optB88-vdW run on Tl2VF6 (Fm-3m) finished: spin polarization P close to the Fermi level = 100 %, maximum local spin moment = 0.954 Bohr magnetons
r²SCAN run on Ge4 Hf1 Mo1 Ni2 (P4mm, No. 99) finished: spin polarization P close to the Fermi level = -39.19 %, maximum local spin moment = 0.380 Bohr magnetons
PBEsol run on Co1 In2 Sc3 (P4/mmm, No. 123), ε_biax = +1.2% in the (110) plane (remark: doubtful) finished: spin polarization P close to the Fermi level = -3.17 %
MS-PBEl run on Au2 Cr1 O2 (P-3m1, No. 164), ε_biax = +0.5% in the (0001) plane finished: spin polarization P close to the Fermi level = 85.01 %, maximum local spin moment = 2.690 Bohr magnetons
optB86b-vdW run on beta-TiBr3 (remark: doubtful) finished: spin polarization P close to the Fermi level = 66.75 %
r²SCAN run on rhombohedral LaFeO3, under uniaxial strain of -1% in the [0001] direction finished: spin polarization P close to the Fermi level = -17.06 %, maximum local spin moment = 4.030 Bohr magnetons, E_strained − E_unstrained = 0.966 meV atom⁻¹, uniaxial stress (tension positive) = -2.332 GPa; vs expt.: unstrained LaFeO3 (orthorhombic perovskite, Pnma): ordered moment 3.9 μB (for Fe)
r²SCAN run on F6 Sc1 V1 (Fm-3m, No. 225) finished: spin polarization P close to the Fermi level = 100 %, maximum local spin moment = 1.650 Bohr magnetons
r²SCAN run on Co7Cu (Fm-3m) finished: spin polarization P close to the Fermi level = -68.36 %, maximum local spin moment = 1.932 Bohr magnetons
PBEsol run on Lu4 Nb1 Si4 V3 (I-42m, No. 121) finished: spin polarization P close to the Fermi level = 0.84 %, c11 = 245.5 GPa, c12 = 16.05 GPa, c13 = 76.40 GPa, c33 = 212.3 GPa, c44 = 77.19 GPa
WC run on Ca1 Cu1 F6 (R-3, No. 148), ε_biax = -0.8% in the (0001) plane finished: spin polarization P close to the Fermi level = 99.90 %, maximum local spin moment = 0.469 Bohr magnetons
r²SCAN run on Na2 Rh1 (Fm-3m, No. 225), external pressure of 1 GPa (remark: doubtful) finished: spin polarization P close to the Fermi level = -95.59 %
PBEsol run on Ca2HfVN4 (P2/m), on the lattice of Ca2HfTaN4 finished: spin polarization P close to the Fermi level = 52.25 %, maximum local spin moment = 0.474 Bohr magnetons
PBEsol run on CoPt8 (I4/mmm) finished: spin polarization P close to the Fermi level = -33.58 %, maximum local spin moment = 2.117 Bohr magnetons
r²SCAN run on Ag3 Ni1 (C2/m, No. 12) (remark: doubtful) finished: spin polarization P close to the Fermi level = -47.41 %
rVV10 run on Eu4AgAs (Cmmm) finished: spin polarization P close to the Fermi level = 60.04 %, G_Hill = 17.00 GPa, Young's modulus E in the Hill approximation = 42.42 GPa, maximum local spin moment = 6.996 Bohr magnetons, isotropic Poisson ratio (VRH) = 0.248, longitudinal sound velocity v_l (polycrystalline) = 2.687 km s⁻¹
r²SCAN run on Au1 Bi3 Fe1 (P21/m, No. 11) finished: spin polarization P close to the Fermi level = -10.57 %, maximum local spin moment = 2.709 Bohr magnetons